First-principles data

PBEsol run on pyrochlore Mn2Y2O7 finished: net magnetic moment μ = 0.55 Bohr magnetons per atom; vs observed: saturation moment per atom = 0.4818 μB (powder, 5 K, magnetization versus field)
PBEsol run on CuCr2S4 [C2/m] (remark: not the ground state) finished: net magnetic moment μ = 0.30 Bohr magnetons per atom; vs observed: CuCr2S4 (normal spinel, Fd-3m): saturation moment per atom = 0.654 μB
PBE+U run on NiCsP3O9 [P-6c2, hexagonal] finished: net magnetic moment μ = 0.14 Bohr magnetons per atom
PBE run on AlFeLa2O6 [P4/mmm, tetragonal], at 8 GPa (remark: doubtful) finished: net magnetic moment μ = 0.23 Bohr magnetons per atom
HSE06 run on AlFeBi2O6 [R3, rhombohedral], +1.2% uniaxial strain along [1-100] (remark: not the ground state) finished: net magnetic moment μ = 0.50 Bohr magnetons per atom
PBE run on MoCo [R-3m, rhombohedral] (remark: not the ground state) finished: net magnetic moment μ = 0.29 Bohr magnetons per atom
PBEsol run on NiSrK2N6O12 [Fm-3, cubic], at 1.5 GPa finished: net magnetic moment μ = 0.09 Bohr magnetons per atom
PBE+U run on AuGd3B4 [Immm, orthorhombic] finished: net magnetic moment μ = 2.76 Bohr magnetons per atom
PBE run on Fe6GeSi [P4/mmm] finished: net magnetic moment μ = 1.60 Bohr magnetons per atom
PBE run on SnCuF6 [R-3, rhombohedral] finished: net magnetic moment μ = 0.12 Bohr magnetons per atom
HSE06 run on ReWTe4 [P-6m2, hexagonal], at 0.5 GPa finished: net magnetic moment μ = 0.17 Bohr magnetons per atom
optB86b-vdW run on W3ReSe4Te4 [P3m1, trigonal] finished: net magnetic moment μ = 0.05 Bohr magnetons per atom
PBE run on Mo4InSe8 [F-43m] finished: net magnetic moment μ = 0.00 Bohr magnetons per atom
PBEsol run on NiCoRu [I4mm, tetragonal] (remark: doubtful) finished: net magnetic moment μ = 0.39 Bohr magnetons per atom
PBEsol run on AlCuCo [F-43m, cubic], +1% biaxial strain in the (111) plane finished: net magnetic moment μ = 0.21 Bohr magnetons per atom
PBEsol+U run on AgCrS2 [R3m] finished: net magnetic moment μ = 0.75 Bohr magnetons per atom